Computed values

Formula, Space group, expt., Functional, Volume [Å³/atom]
orthorhombic BeTi35Hf12, "Amm2, No. 38", -, DFT (r2SCAN), 18
orthorhombic Mg4PoSe3, "Pmn2_1, No. 31", -, r2SCAN+rVV10, 28
karrooite (Ti2MgO5), -, volume = 11.37 Å³/atom (diffraction), r2SCAN+U, 11
trigonal Hg2TaTi2N2, "P-3m1, No. 164", -, DFT (r2SCAN), 15
Ag3PO4, P-43m, Ag3PO4 (P-43n): volume = 13.68 Å³/atom (diffraction), DFT (r2SCAN), 14
trigonal Zr4K2O3N3, "P-3m1, No. 164", -, DFT (r2SCAN), 14
Na2Hg2CdS4, Pbcn, -, r2SCAN+rVV10, 23
InCl, Ibam, InCl (P213): volume = 29.56 Å³/atom (diffraction), r2SCAN+rVV10, 28